Simulation summary

With B3PW91, we obtain for Ge5Si3 [R3m] a calculated band gap Eg of 1.5 eV.

Calculations on Cs2HgF4 [I4/mmm] (external pressure of 2 GPa) with DFT-LDA yield a calculated band gap Eg of 2.1 eV.

With DFT (PBEsol), we obtain for wurtzite InSb (-1% (0001) biaxial strain) a calculated band gap Eg of 0.0 eV. In the lab, unstrained InSb (F-43m) shows a band gap of 0.17 eV (298 K, direct).

With HSE03, we obtain for a nanosheet of Ga2Te2ClI (isotropic in-plane strain of +0.75%) a calculated band gap Eg of 2.4 eV.

Calculations on Pb2ZrTiO6 [P4mm] with r²SCANh yield a calculated band gap Eg of 3.5 eV.

With DFT-LDA, we obtain for Si8CGe7 [C2] (+1.5% biaxial strain in the (001) plane, other dimensions held) a calculated band gap Eg of 0.3 eV.

With GW (G₀W₀@PBE), we obtain for rhombohedral LaAlO3 [R-3c] a calculated band gap Eg of 5.8 eV. When it is measured, the band gap is 5.6 eV (perovskite).

With DFT (PBEsol), we obtain for CaCu5-type SrCu5 [P6/mmm] (+1.5% (0001) biaxial strain) a calculated band gap Eg of 0.0 eV.

With hybrid DFT (HSE06), we obtain for SrPbTi2O6 [P4/mmm] (-2% (001) biaxial strain) a calculated band gap Eg of 3.1 eV. As measured, Pb0.5Sr0.5TiO3 (alloy) has an optical gap of 3.55 eV (film).

With hybrid DFT (HSE06), we obtain for GePS3 [Pc] a calculated band gap Eg of 2.9 eV.

With PBE+D3(BJ), we obtain for HfZrTi2S8 [P2/m] (remark: doubtful: the gap is so narrow that the bands may be crossed or inverted) a calculated band gap Eg of 0.1 eV.

With DFT (PBEsol), we obtain for In2GaYN4 [I-4] a calculated band gap Eg of 1.0 eV.

Calculations on RbKBrI [P4/mmm] (+1.2% (001) biaxial strain) with PBE0 yield a calculated band gap Eg of 5.7 eV.

With B3LYP, we obtain for cubic perovskite BaTiO3 a calculated band gap Eg of 3.4 eV. In experiments on it, the band gap is 3.41 eV (thermal gap from high-temperature equilibrium conductivity (above 600 C), conductivity minimum vs PO2).

Calculations on HfWO5 [Pm] (+4.5% (100) biaxial strain) with DFT (PBE) yield a calculated band gap Eg of 0.0 eV.

Calculations on YBr3 [C2/m] (in the YCl3 lattice) with r²SCAN+rVV10 yield a calculated band gap Eg of 3.5 eV.

Calculations on ordered ZnS0.5Se0.5 [P-4m2] (+2% (001) biaxial strain) with HSE06@PBE yield a calculated band gap Eg of 2.4 eV.

Calculations on Al3B2P2As3 [R3m] (-1% (11-20) biaxial strain) with AM05 yield a calculated band gap Eg of 0.6 eV.

With DFT (PBE), we obtain for double perovskite Ba2NiMoO6 [Fm-3m] (remark: not the ground state; doubtful) a calculated band gap Eg of 1.0 eV.

Calculations on Zn2Ni3O5 [R-3m] (ferromagnetic) with LAK yield a calculated band gap Eg of 1.6 eV.

Calculations on ordered Cd0.5Zn0.5O [P-6m2] (in the MgZnO2 lattice) with DFT-LDA yield a calculated band gap Eg of 0.0 eV.

With hybrid DFT (HSE06), we obtain for Mo2VReS8 [P-6m2] a calculated band gap Eg of 0.0 eV.

With DFT (PBE), we obtain for YNbO4 [P-4m2] (at 1.5 GPa) a calculated band gap Eg of 1.7 eV. Experiment gives YNbO4 (monoclinic fergusonite, C2/c) at ambient pressure a band gap of 4.56 eV (powder, 300 K, diffuse reflectance).

Calculations on Ta2Nb2CN3 [P4/mmm] (at 8 GPa) with DFT (r2SCAN) yield a calculated band gap Eg of 0.0 eV.